First-principles data

Calculations on HfNiSi (space group F-43m) with PBEsol yield a lattice constant a of 5.720 Å, a density of 9.413 g/cm³ and a mean distance to the nearest neighbour of 2.477 Å.
With PBEsol, we obtain for pyrite-type ruthenium diselenide (under 4.5 GPa pressure) a lattice constant a of 5.868 Å, a density of 8.515 g/cm³, a mean distance to the nearest neighbour of 2.439 Å, a shortest distance from Ru to its first shell of neighbours of 2.439 Å, a longest distance from Ru to its first shell of neighbours of 2.439 Å and a change in volume of -2.574 %. As measured, RuSe2 (C2 (pyrite type), Pa-3) at ambient pressure has a = 5.93 Å (diffraction). As measured, RuSe2 (pyrite, Pa-3) at ambient pressure has a density of 8.25 g/cm³.
With PBEsol, we obtain for ZnMg2O3 (space group I4/mmm) ((001)-plane biaxial strain: +0.75%) a lattice constant a of 3.019 Å, a lattice constant c of 12.61 Å, a density of 4.682 g/cm³, a mean distance to the nearest neighbour of 2.096 Å, a shortest distance from O to its first shell of neighbours of 2.085 Å and a longest distance from O to its first shell of neighbours of 2.135 Å.
Calculations on rhombohedral aluminum carbide (space group R-3m) with PBEsol yield a lattice constant a of 3.339 Å, a lattice constant c of 24.99 Å, a density of 2.973 g/cm³, a mean distance to the nearest neighbour of 1.966 Å, a shortest distance from Al to its first shell of neighbours of 1.920 Å and a longest distance from Al to its first shell of neighbours of 2.170 Å. As measured, Al4C3 (R-3m) has a = 3.33, c = 24.89 Å (X-ray diffraction) and a density of 2.99 g/cm³ (hexagonal).
Calculations on D019 Ir3Mo with PBEsol yield a lattice constant a of 5.481 Å, a lattice constant c of 4.370 Å, a density of 19.65 g/cm³ and a mean distance to the nearest neighbour of 2.697 Å. When it is measured, a = 5.487, c = 4.385 Å (MgCd3 type).
Calculations on Si2GeSn (space group Fmm2) with r²SCAN yield a lattice constant a of 4.050 Å, a lattice constant b of 9.707 Å, a lattice constant c of 10.33 Å, a density of 4.047 g/cm³, a mean distance to the nearest neighbour of 2.448 Å and a shortest distance from Si to its first shell of neighbours of 2.388 Å.
With PBEsol, we obtain for zincblende zinc sulfide (space group F-43m) a lattice constant a of 5.358 Å, a density of 4.208 g/cm³, a mean distance to the nearest neighbour of 2.320 Å and a mean distance from Zn to its 4 nearest neighbours of 2.320 Å. As measured, it has a = 5.41 Å (quoted from Landolt-Börnstein) and a density of 4 g/cm³ (sphalerite, specific gravity).
Calculations on antiperovskite Sc3InN (space group Pm-3m) with PBEsol yield a lattice constant a of 4.416 Å, a density of 5.085 g/cm³ and a mean distance to the nearest neighbour of 2.391 Å. Experiment gives it a = 4.45 Å (powder).